{"formula": "NiAu2In", "sg": "P4/mmm", "xc": "PBEsol+SOC", "density of states within about 0.2 eV of the Fermi energy [states/eV per atom]": 0.557}
{"formula": "TaNi2Cu", "sg": "Pmmm", "case": "on the lattice of TaPt2Cu", "xc": "DFT (PBEsol)", "density of states within about 0.2 eV of the Fermi energy [states/eV per atom]": 0.849, "mean Fermi speed [10⁵ m/s]": 3.254}
{"formula": "Lu2CuO4", "sg": "Cmce, No. 64", "xc": "DFT (PBEsol)", "calculated density [g/cm3]": 9.786, "average distance from each atom to its closest neighbor [Å]": 2.003, "lattice parameter a [Å]": 4.991, "lattice parameter b [Å]": 11.84, "lattice parameter c [Å]": 5.485, "average distance from the Lu site to its 8 nearest neighbors [Å]": 2.447}
{"formula": "BeCdPb2P4", "sg": "I-4, No. 82", "case": "same cell size and shape as BeCdSn2P4", "xc": "hybrid DFT (HSE06)", "calculated lowest direct band-gap energy E_dir [eV]": 0.667}
{"formula": "ordered Cs0.5K0.5HBr2", "sg": "I422, No. 97", "xc": "DFT (LDA)", "directionally averaged hole effective mass (harmonic mean) [m0]": 0.885, "GH [GPa]": 5.46, "Hill-averaged Young's modulus [GPa]": 14.80, "elastic tensor component C11 [GPa]": 24.59, "elastic tensor component C12 [GPa]": 20.09}
{"formula": "NiAs-type MgTe", "sg": "P63/mmc, No. 194", "case": "under biaxial strain of +3% in the (11-20) plane, other dimensions fixed", "xc": "DFT (PBEsol)", "strain energy Es [meV atom⁻¹]": 15.77, "average in-plane stress (tensile positive) [GPa]": 3.052}
{"formula": "RbInPH", "sg": "P63mc, No. 186", "xc": "PET-OMAD-S+D3(BJ) (machine-learned potential)", "GH [GPa]": 21.91, "Hill-averaged Young's modulus [GPa]": 54.41, "elastic tensor component C11 [GPa]": 75.29, "elastic tensor component C12 [GPa]": 33.19, "elastic tensor component C13 [GPa]": 20.28, "elastic tensor component C33 [GPa]": 39.70}
{"formula": "SrRhSn", "sg": "P4/nmm, No. 129", "xc": "DFT (r2SCAN)", "volume [Å3/atom]": 25.9}
{"formula": "V2MoO8", "sg": "Cmm2", "case": "-2% biaxial strain in the (001) plane", "xc": "DFT (PBEsol)", "remark": "without LO-TO splitting", "ω_max(Γ) [1/cm]": 1016}
{"formula": "YScN2", "sg": "P3m1, No. 156", "xc": "r2SCAN+SOC", "heat of formation [eV/atom]": -2.03}
{"formula": "Sr2SnI6", "sg": "C2/m, No. 12", "case": "-1.5% (001) biaxial strain", "xc": "r2SCAN+D3(BJ)", "lowest ω_opt(Γ) (< 0 if imaginary) [1/cm]": 21.00}
{"formula": "ordered Sn0.25Si0.75", "sg": "P3m1, No. 156", "case": "-2% [0001] uniaxial strain", "xc": "DFT (PBEsol)", "strain energy Es [meV atom⁻¹]": 4.717, "applied uniaxial stress (σ > 0 for tension) [GPa]": -3.216}
{"formula": "RaMg2SeS2", "sg": "Immm", "xc": "DFT (PBEsol)", "bulk modulus B [GPa]": 54}
{"formula": "ScAuGe", "sg": "P63mc, No. 186", "case": "+1% [11-20] uniaxial strain", "xc": "DFT (PBEsol)", "volume [Å3/atom]": 18.3, "measured": "unstrained ScAuGe (P63mc): volume = 18.34 Å³/atom (diffraction)"}
{"formula": "Li2CdF6", "sg": "Fm-3m, No. 225", "xc": "DFT (r2SCAN)", "calculated density [g/cm3]": 3.398, "average distance from each atom to its closest neighbor [Å]": 2.180, "lattice parameter a [Å]": 7.773, "average distance from the Li site to its 12 nearest neighbors [Å]": 2.749}
{"formula": "chalcopyrite AgInTe2", "xc": "HISS", "lowest ω_opt(Γ) (< 0 if imaginary) [1/cm]": 34.37}
{"formula": "VS2IBr", "sg": "P-1, No. 2", "xc": "r2SCAN+D3(BJ)", "remark": "without LO-TO splitting", "ω_max(Γ) [1/cm]": 614}
{"formula": "Zr2PtS6", "sg": "P-3m1", "xc": "MN15", "calculated electronic band gap [eV]": 2.89}
{"formula": "ZnAu2Al", "sg": "P63/mmc, No. 194", "xc": "DFT (LDA)", "heat of formation [eV/atom]": -0.27}
{"formula": "K2AgCuTe2", "sg": "P-6m2, No. 187", "xc": "DFT (PBEsol)", "directionally averaged hole effective mass (harmonic mean) [m0]": 0.131, "GH [GPa]": 17.47, "Hill-averaged Young's modulus [GPa]": 43.85, "elastic tensor component C11 [GPa]": 84.64, "elastic tensor component C12 [GPa]": 37.98}
{"formula": "Ga3As2Sb", "sg": "P31m", "xc": "DFT (PBEsol)", "remark": "without LO-TO splitting", "ω_max(Γ) [1/cm]": 265}
{"formula": "wurtzite GaN", "sg": "P63mc", "case": "+3% biaxial strain in the (10-10) plane, other dimensions held", "xc": "GFN1-xTB (tight binding)", "strain energy Es [meV atom⁻¹]": 15.92, "average in-plane stress (tensile positive) [GPa]": 6.101}
{"formula": "CsZnAs", "sg": "C2/m, No. 12", "xc": "DFT (r2SCAN)", "volume [Å3/atom]": 33.1}
{"formula": "CuSn2", "sg": "Fm-3m, No. 225", "xc": "rSCAN", "remark": "doubtful: it includes the strain energy of another functional's geometry", "heat of formation [eV/atom]": 0.10}